CsLiAgF6 in P-31c was studied in mBEEF (remark: doubtful: the average over energy may be far from the value at the Fermi level itself, and can even change the other way), where its DOS near E$_F$ (about ±0.4 eV) equals 0.605 states/eV per atom.
CdBiAsO$_5$ in P-1 (under biaxial strain of +1.5% in the (001) plane) was studied in GGA-PBEsol, where its V/N equals 15 Å³ per atom.
MgSnZn$_2$O$_4$ in Pmm2 was studied in MACE-MPA-0 (machine-learned potential), where its heat of formation equals -1.7 eV per atom.
Zn2PN3 in Cmc21 (+1.2% uniaxial strain along [100]) was studied in r²SCAN, where its electron effective mass equals 0.33 m_0.
Within r²SCAN, MoCu in Pm-3m is found to have a DOS near E$_F$ (about ±0.2 eV) of 1.098 states/eV per atom, a mean Fermi velocity ⟨v$_F$⟩ of 4.513 10⁵ m/s and a total energy with respect to the Pmma structure of 276.4 meV per atom.
Within r²SCAN, orthorhombic CsPbBr$_3$ (under biaxial strain of -0.5% in the (010) plane) is found to have a hole conductivity effective mass (directional harmonic mean) of 1.536 m_0, an elastic strain energy of 0.200 meV per atom and a mean in-plane stress (negative in compression) of -0.122 GPa. Measurements on unstrained CsPbBr3 (Pnma) find a hole mass of 0.26 m_e (angle-resolved photoelectron spectroscopy).
NaBaVF6 in P312 (+0.5% biaxial strain in the (0001) plane) was studied in r²SCAN, where its highest spin moment of any atom equals 1.858 μB, its elastic strain energy equals 0.085 meV per atom and its mean in-plane stress (negative in compression) equals 0.319 GPa.
C5H5ClIAs in P2_1/m, monoclinic (P = 2 GPa) was studied in rVV10 (remark: without LO-TO splitting), where its highest-frequency Γ mode without LO–TO splitting equals 3119 cm-1.
Lu9ZnGa2 in Cmmm was studied in r²SCAN (remark: without LO-TO splitting), where its highest-frequency Γ mode without LO–TO splitting equals 158 cm-1.
ordered Sn$_{0.5}$Si$_{0.375}$Ge$_{0.125}$ in P3m1 (under biaxial strain of -1.5% in the (0001) plane) was studied in GFN1-xTB (tight binding), where its elastic strain energy equals 4.496 meV per atom and its mean in-plane stress (negative in compression) equals -1.752 GPa.
rock-salt GeS (under 2 GPa) was studied in r2SCAN+rVV10 (remark: doubtful), where its single-crystal elastic constant C12 equals 15.34 GPa and its Hill-averaged Poisson ratio equals 0.224.
Mg$_2$In$_2$Se$_3$Te$_2$ in P-3m1 (in the unit cell of Mg$_2$In$_2$S$_3$Te$_2$) was studied in r2SCAN+D3(BJ), where its calculated smallest valence-to-conduction band gap at the same k-point equals 1.884 eV.